Computed values

Hf3SnS7Se (P3m1) by r²SCAN+D3(BJ) -> volume 22.7 Å^3/atom
monoclinic ZnPbHg₆Se₈ (No. 6) by PET-OMAD-S (machine-learned potential) -> volume 28.9 Å^3/atom
monoclinic V₄Pd₄AgAu₃ (No. 5), -1% biaxial strain in the (001) plane by DFT-PBEsol -> volume 14.5 Å^3/atom
orthorhombic Sr₄Hf₄O₁₁ (No. 38) by MACE-MPA-0 (machine-learned potential) -> volume 14.7 Å^3/atom
D019 Ti₃In (No. 194) by SOGGA11 -> volume 19.1 Å^3/atom
hexagonal Mg₃AlN₃ (No. 194) by DFT-r2SCAN -> volume 13.7 Å^3/atom
rhombohedral Zr₂OsCo (No. 166), +1.5% biaxial strain in the (110) plane by DFT-HSE06 (remark: not the ground state) -> volume 17.6 Å^3/atom
tetragonal Cr₅Ir (No. 123), +3% biaxial strain in the (001) plane by DFT-PBEsol (remark: doubtful) -> volume 12.1 Å^3/atom
orthorhombic ordered Al₀.₆₂₅Ga₀.₃₇₅N (No. 21) by PET-MAD-S 1.6 (machine-learned potential) -> volume 8.7 Å^3/atom
tetragonal PtPdZnGa (No. 99) by DFT-PBEsol -> volume 14.1 Å^3/atom
monoclinic FeCo₆Ga₃ (No. 11), +3% uniaxial strain along [100] by MACE-MPA-0 (machine-learned potential) -> volume 11.9 Å^3/atom
orthorhombic Sr₃NbN₃ (No. 63) by DFT-r2SCAN -> volume 20.2 Å^3/atom
3R-MoSe2 (R3m), -2% uniaxial strain along [0001] by PET-OMat-S+D3(BJ) (machine-learned potential) -> volume 19.4 Å^3/atom
TaMoCo4Al2 (P4/mmm), +0.75% biaxial strain in the (001) plane by MACE-MPA-0 (machine-learned potential) -> volume 12.8 Å^3/atom
tetragonal ScAuHg (No. 123) by TM -> volume 19.3 Å^3/atom
orthorhombic HfRhPb (No. 62) by DFT-r2SCAN -> volume 20.2 Å^3/atom
orthorhombic La₄Ag₅Au (No. 38) by PET-MAD-S 1.6 (machine-learned potential) -> volume 26.0 Å^3/atom
chalcopyrite-type ZnSnSb₂ by DFT-r2SCAN -> volume 31.5 Å^3/atom
K2NiF4-type Sr₂TiO₄, +1% biaxial strain in the (001) plane by rigid-ion Morse (force field) -> volume 14.0 Å^3/atom; vs experiment: unstrained Sr2TiO4 (I4/mmm): volume 13.58 Å³/atom (diffraction)
Pb4CdSe3Te2 (R-3m) by DFT-HSE06 -> volume 29.9 Å^3/atom
hexagonal InNi₅ (No. 189) by MACE-MPA-0 (machine-learned potential) -> volume 12.4 Å^3/atom
trigonal InSbSSe₂ (No. 156) by rev-vdW-DF2 -> volume 25.6 Å^3/atom
tetragonal Sr₄Ti₃O₁₀ (No. 139), at 12 GPa by DFT-r2SCAN -> volume 11.9 Å^3/atom
monoclinic C₃H₅AuClN (No. 11), at 1 GPa by MACE-MPA-0+D3(BJ) (machine-learned potential) -> volume 12.2 Å^3/atom
rhombohedral ordered Cs₀.₅Rb₀.₅BrI₂ (No. 166) by DFT (LDA) -> volume 36.3 Å^3/atom
monoclinic ordered Ga₀.₁₂₅Al₀.₈₇₅P₀.₂₅As₀.₇₅ (No. 6), -2% biaxial strain in the (100) plane by PET-MAD-S 1.6+D3(BJ) (machine-learned potential) -> volume 21.4 Å^3/atom
TaAg8 (I4/mmm), +1.6% biaxial strain in the (001) plane by GFN1-xTB (tight binding) -> volume 18.2 Å^3/atom
rhombohedral CdNiC₂O₆ (No. 148) by DFT-r2SCAN -> volume 10.1 Å^3/atom
triclinic ordered AgTe₀.₂₅Se₀.₂₅S₁.₅ (No. 1) by GAM -> volume 26.4 Å^3/atom
orthorhombic Ag₃ClI₂ (No. 44) by SCAN+rVV10 -> volume 31.1 Å^3/atom
orthorhombic ZrNbZn₆ (No. 38) by MACE-MPA-0 (machine-learned potential) -> volume 16.0 Å^3/atom
tetragonal KLaBr₄ (No. 123) by DFT-PBEsol -> volume 33.0 Å^3/atom